First-principles data

Q: What does PBEsol give for ZrPdSi2 in Pmn2_1 (under uniaxial strain of +2% in the [001] direction)?
A: The lattice constant a is 3.983 Å, the lattice constant b is 5.805 Å, the lattice constant c is 5.378 Å, the density is 6.780 g/cm³, the mean distance to the nearest neighbour is 2.553 Å and the shortest distance from Si to its first shell of neighbours is 2.482 Å.

Task: estimate the rigid-ion Morse (force field) result for Mg2Zn3O5 in I-4m2 (-0.75% uniaxial strain along [001]).
Answer: energy relative to the unstrained cell 0.078 meV/atom and uniaxial stress, positive in tension -0.276 GPa

Q: What does BLYP give for RuNbO4 in Cmmm?
A: The magnetic moment is 0.2 μB/atom.

Q: What does PBEsol give for ordered MgS0.5Se0.5 in R-3m (under biaxial strain of +2.4% in the (11-20) plane, other dimensions fixed) (remark: without LO-TO splitting)?
A: The highest zone-center phonon is 330 cm-1.

Q: What does WC give for perovskite KMgF3 in Pm-3m?
A: The Poisson's ratio (Hill average) is 0.232, the longitudinal speed of sound in a polycrystal is 6.496 km/s, the transverse speed of sound in a polycrystal is 3.836 km/s and the elastic Debye temperature is 541.1 K.
In the lab, it shows a Poisson's ratio of 0.234 (perovskite, single crystal, 298 K, Hill average of single-crystal constants, ultrasonic pulse), a longitudinal speed of sound of 6.683 km/s (cubic perovskite, 298 K, Hill average of single-crystal elastic constants, ultrasonic pulse), a transverse speed of sound of 3.87 km/s (perovskite structure, polycrystal) and a Debye temperature of 556.5 K (perovskite, single crystal, 293 K, from elastic constants, from Hill average velocities, ultrasonic pulse).

Q: What does PBEsol give for ScI2 in Fm-3m?
A: The formation energy is -1.0 eV/atom.

Task: estimate the r²SCAN result for O3-NaCoO2 in R-3m (under uniaxial strain of +2.4% in the [1-100] direction).
Answer: uniaxial stress, positive in tension 7.360 GPa

Task: estimate the LDA result for Ba3SrTa2O9 in P-3m1 (under biaxial strain of -4.5% in the (0001) plane, other dimensions fixed).
Answer: energy relative to the unstrained cell 69.06 meV/atom and mean in-plane stress, positive in tension -17.86 GPa

Q: What does GFN1-xTB (tight binding) give for GeSi2 in Cm?
A: The bulk modulus is 80 GPa.

Q: What does MACE-MPA-0 (machine-learned potential) give for ordered W0.5Mo0.5Al5 in P312 (under uniaxial strain of +1% in the [11-20] direction)?
A: The energy relative to the unstrained cell is 0.902 meV/atom and the uniaxial stress, positive in tension is 1.912 GPa.

Task: estimate the SevenNet-l3i5 (machine-learned potential) result for periclase (MgO).
Answer: bulk modulus 134 GPa
Experimentally, it has a bulk modulus of 162.8 GPa (rock salt, single crystal, 300 K, Brillouin light scattering with XRD).

Task: estimate the PET-MAD-S 1.6 (machine-learned potential) result for Au4V2O7 in P-3m1 (remark: without LO-TO splitting).
Answer: highest zone-center phonon 939 cm-1

Q: What does r²SCAN give for PbSi4C5 in R3m?
A: The electron effective mass is 0.37 m_e.

Task: estimate the PBE result for Ta3Mo2VC6 in Pm (-3% biaxial strain parallel to (100)).
Answer: calculated band gap 0.0 eV

Q: What does PBE give for PbGe2SiO8 in C2?
A: The lattice constant a is 7.085 Å, the lattice constant b is 7.100 Å, the lattice constant c is 7.768 Å, the density is 4.322 g/cm³, the mean distance to the nearest neighbour is 1.751 Å and the β of the conventional cell is 90.22 °.

Q: What does PBEsol give for Cu3Au3Sn2 in P-6m2 (-0.8% biaxial strain parallel to (10-10))?
A: The volume is 17 Å³/atom.

Task: estimate the r²SCAN result for hexagonal close-packed Os (+0.75% biaxial strain parallel to (0001)).
Answer: density of states within about 0.2 eV of the Fermi level 0.558 states/eV per atom, mean Fermi velocity 8.130 10⁵ m/s, energy relative to the unstrained cell 4.313 meV/atom and mean in-plane stress, positive in tension 6.448 GPa

Task: estimate the PBE result for ScBiAlInO6 in R3.
Answer: formation energy -2.2 eV/atom

Q: What does GLLB-SC give for anatase-type SnO2?
A: The hole mass (harmonic mean over directions) is 4.187 m_e.

Task: estimate the PET-MAD-S 1.6 (machine-learned potential) result for In4AlBPAs5 in Cm.
Answer: formation energy -0.2 eV/atom

Task: estimate the GW (G0W0 from PBE) result for marcasite-type FeSe2 in Pnnm (+2.4% uniaxial strain along [010]) (remark: doubtful).
Answer: calculated smallest direct gap 0.749 eV

Q: What does LDA give for SrTiO3 in Amm2 (+1.6% uniaxial strain along [100])?
A: The long-wavelength refractive index (mean over directions) is 2.512.
Experimentally, unstrained SrTiO3 (Pm-3m) has a refractive index of 2.49.

Task: estimate the r²SCAN result for a 2D form of ordered Hf0.5Zr0.5S2 (biaxial in-plane strain ε = +3%).
Answer: ionization potential 6.9 eV

Q: What does PBEsol give for Mo6PtNi in P4/mmm?
A: The density of states within about 0.2 eV of the Fermi level is 0.827 states/eV per atom.